DFT results

[rSCAN] 3R-MoTe2 (remark: doubtful: it includes the strain energy of another functional's geometry): formation energy per atom = -0.30 eV atom⁻¹ [observed: MoTe2 (P21/m): formation enthalpy = -84 kJ/mol (powder, 298.15 K, quoted from O'Hare and Hope)]